Computed values

crystal & space group & system & lab value & theory & remark & result \\
\hline
alpha-gallium arsenate & P3$_1$21 & - & - & mBJ & - & calculated band gap 5.55 eV \\
TaCrC$_2$ & R$\bar{3}$m & - & - & MACE-MPA-0 (machine-learned potential) & - & volume 9.7 Å³/atom \\
Ti4C3N & R-3m & on the lattice of Zr4C3N & - & DFT (PBEsol) & - & mean distance to the nearest neighbour 2.289 Å; mean distance from the Ti site to its 6 nearest neighbours 2.323 Å \\
B32 lithium aluminide & - & - & formation enthalpy -0.252 eV/atom (experimental value quoted from Barin's thermochemical tables) & DFT-LDA & - & formation energy -0.21 eV/atom \\
ScCuSTe & Pmm2 & - & - & PET-OMat-S (machine-learned potential) & without LO-TO splitting & highest zone-center phonon frequency 377 cm-1 \\
ordered W$_{0.25}$Mo$_{0.75}$S$_2$ & Pmm2 & - & - & PBE+D3(BJ) & doubtful & mean electron effective mass 0.70 m_e \\
TaRuZn$_2$ & Fm$\bar{3}$m & - & - & MACE-MPA-0 (machine-learned potential) & - & volume 14.7 Å³/atom \\
WAg & Pm$\bar{3}$m & - & - & DFT (PBE) & - & density of states within about 0.2 eV of the Fermi level 1.276 states/eV per atom; mean Fermi velocity 3.716 10⁵ m/s \\
WZ indium arsenide & - & - & InAs (wurtzite, P63mc): band gap 0.48 eV (nanostructure, 10 K, polarized photocurrent spectroscopy) & HSE06 hybrid DFT & - & calculated smallest direct gap 0.420 eV \\
h-TiAl$_2$ & - & [010]–[100] shear strain: +1.8% & - & MACE-MPA-0 (machine-learned potential) & - & energy relative to the unstrained cell 1.512 meV/atom; shear stress 1.710 GPa \\
W$_2$Mo$_2$Se$_3$Te$_5$ & P3m1 & - & - & optB88-vdW & doubtful: it includes the strain energy of another functional's geometry & formation energy -0.24 eV/atom \\
TiNbAl6 & Cmmm & - & - & optB88-vdW & without LO-TO splitting & highest zone-center phonon frequency 370 cm-1 \\
tetragonal yttrium oxychloride & - & [001]–[100] shear strain: +3.38% & - & DFT-LDA & - & calculated smallest direct gap 4.713 eV \\
TiW$_2$MoS$_8$ & P3m1 & - & - & revTPSS & - & calculated band gap 0.00 eV \\
wurtzite boron nitride & - & - & BN (hexagonal, P63/mmc): highest zone-centre phonon 1370 cm⁻¹ (Lorentz oscillator parameters from literature infrared data) & DFT (PBE) & without LO-TO splitting & highest zone-center phonon frequency 1110 cm-1 \\
ordered Sn$_{0.25}$Si$_{0.25}$Ge$_{0.5}$ & C2/m & +2% isotropic strain within the (001) plane & - & GFN1-xTB (tight binding) & - & volume 26.0 Å³/atom \\
ordered Hf$_{0.5}$Zr$_{0.5}$Cl$_4$ & P2 & +1.5% isotropic strain within the (001) plane & - & r2SCAN+D3(BJ) & - & longest distance from Hf to its first shell of neighbours 2.637 Å; strain normal to the (001) plane -0.561 % \\
tetragonal lead titanate & - & under uniaxial strain of -1.5% in the [100] direction & unstrained PbTiO3 (P4mm): volume 12.66 Å³/atom (90 K, diffraction) & PET-OMAD-S (machine-learned potential) & - & volume 12.7 Å³/atom \\
GeTiO$_4$ & P312 & in the GeSiO$_4$ lattice & - & r2SCAN meta-GGA & - & mean distance to the nearest neighbour 1.724 Å; mean distance from the Ti site to its 4 nearest neighbours 1.788 Å \\
Sn$_2$Ge$_2$S$_7$Se & P3m1 & - & - & PET-OMat-S+D3(BJ) (machine-learned potential) & - & formation energy -0.39 eV/atom \\
BaCaTi$_2$O$_6$ & P4mm & - & - & MACE-MPA-0+D3(BJ) (machine-learned potential) & - & bulk modulus 126 GPa \\
HfWN & P31m & - & - & r2SCAN meta-GGA & - & lattice constant a 5.302 Å; lattice constant c 4.969 Å; density 15.50 g/cm³; mean distance to the nearest neighbour 2.134 Å; shortest distance from N to its first shell of neighbours 2.075 Å; longest distance from N to its first shell of neighbours 2.221 Å \\
Ge$_2$Sc$_2$Te$_5$ & Cm & - & - & HSE06 hybrid DFT & - & calculated band gap 1.37 eV \\
hafnium silicate & P6$_3$mc & - & HfSiO4 (amorphous): band gap 6.0 eV & HSE03 & - & calculated band gap 6.05 eV \\
Co$_3$N$_4$ & Fd$\bar{3}$m & - & - & DFT (PBE) & - & density of states within about 0.4 eV of the Fermi level 0.764 states/eV per atom \\
RuNiF$_6$ & - & atomically thin sheet & - & LAK & not the ground state & net magnetic moment 0.50 μB/atom \\
ZrMoN$_2$ & P$\bar{3}$m1 & under uniaxial strain of -1% in the [0001] direction & - & DFT (PBE) & - & density of states within about 0.2 eV of the Fermi level 0.331 states/eV per atom \\
ordered GeS$_{0.5}$Se$_{0.5}$ & Pmc2$_1$ & - & - & DFT-LDA & doubtful: it includes the strain energy of another functional's geometry & formation energy -0.28 eV/atom \\
In$_6$P$_5$As & C222 & -2.4% isotropic strain within the (001) plane & - & r2SCAN meta-GGA & - & volume 25.6 Å³/atom \\
rock-salt MgS & Fm-3m & +2.25% biaxial strain in the (111) plane, other dimensions held & - & HSE06@PBE & - & calculated smallest direct gap 4.449 eV \\
SrCaNCl & R3m & - & - & PET-OMAD-S (machine-learned potential) & - & volume 20.3 Å³/atom \\
BaYCr2O6 & P-1 & - & - & PBE+U & - & net magnetic moment 0.50 μB/atom \\